ordered Mg0.5Zn0.5O (No. 166), -4.5% biaxial strain in the (0001) plane, other dimensions held; DFT (PBEsol) (remark: without LO-TO splitting); top zone-centre optical mode 602 cm⁻¹
Bi2Te2Se (R-3m), -4.5% biaxial strain in the (0001) plane, other dimensions held; PBE+D3(BJ) (remark: without LO-TO splitting); top zone-centre optical mode 164 cm⁻¹ [observed: Bi2Te2Se (R-3m): highest zone-centre phonon = 155 cm⁻¹ (at 10 K, by Raman scattering, on a single crystal)]
WK2OF4 (No. 63); CHGNet 0.3.0 (machine-learned potential) (remark: without LO-TO splitting); top zone-centre optical mode 744 cm⁻¹
Ta2W (No. 164); PET-OMat-S (machine-learned potential) (remark: without LO-TO splitting); top zone-centre optical mode 154 cm⁻¹
SbGaNAs (No. 25); MACE-MPA-0 (machine-learned potential) (remark: without LO-TO splitting); top zone-centre optical mode 386 cm⁻¹
PbZrO3 (P4mm), +0.75% biaxial strain in the (001) plane; DFT (PBEsol) (remark: without LO-TO splitting); top zone-centre optical mode 547 cm⁻¹
Pb8SSe4Te3 (No. 156); PET-OMat-S (machine-learned potential) (remark: without LO-TO splitting); top zone-centre optical mode 202 cm⁻¹
2H graphite (C); rev-vdW-DF2 (remark: without LO-TO splitting); top zone-centre optical mode 1566 cm⁻¹ [observed: highest zone-centre phonon = 1587 cm⁻¹ (graphite, single crystal, E1u mode, infrared-active)]